When Cu3IrGa8 (Pm-3m) is calculated with r²SCAN+SOC, the volume is 16.1 Å³ per atom.
We ran r2SCAN on L12 Pt3Ag (+0.5% uniaxial strain along [110]) and found that its volume is 15.7 Å³ per atom. In experiments on unstrained Pt3Ag (Pm-3m), the volume is 14.83 Å³/atom (diffraction).
When rhombohedral Ga4B3As7 (R3m) is calculated with GW (G₀W₀@r²SCAN), the computed smallest direct gap is 0.986 eV.
When δ-AuSn (P63/mmc) (+1% biaxial strain in the (0001) plane) is calculated with r2SCAN, the computed band gap is 0.00 eV. Experiment gives unstrained AuSn (B8_1, P63/mmc) a band gap of 0 eV (a metal, no gap).